At the DFT-HSE06 level, a (11-20)-oriented surface of rhombohedral B2NP (R3m) (7.2 Å slab) shows a calculated smallest direct gap of 1.891 eV.

According to DFT (LDA), β-Ga2O3 has a calculated smallest direct gap of 2.350 eV. In experiments on it, the smallest direct gap is 4.9 eV (β, ARPES).

According to HSE06@PBE, a sheet of Ge2SSe (P21/m) (4 layers) has a calculated smallest direct gap of 1.747 eV. In experiments on bulk Ge2SSe (alloy, Pnma), the smallest direct gap is 1.38 eV (polarised absorption and photoreflectance).

At the vdW-DF2 level, a (0001)-oriented surface of rhombohedral Sc2O3 (R-3c) (4.7 Å slab) shows a calculated smallest direct gap of 2.789 eV. As measured, bulk Sc2O3 (Ia-3) has a band gap of 6.3 eV.

According to DFT-HSE06, trigonal ordered Mg0.5Zn0.5O (P3m1) has a calculated smallest direct gap of 3.503 eV. Experiment gives Mg0.5Zn0.5O (alloy, P63mc) a band gap of 4.5 eV (film).

At the rVV10 level, a (101)-oriented surface of tetragonal SrNi2As2 (I4/mmm) (3.9 Å slab) shows a calculated smallest direct gap of 0.396 eV.

According to DFT-PBEsol, monoclinic AuCuIn2O4 (C2/m) has a calculated smallest direct gap of 0.325 eV.

At the DFT-PBE level, a (11-20)-oriented surface of rhombohedral perovskite BiAlO3 (10.8 Å slab) shows a calculated smallest direct gap of 2.487 eV.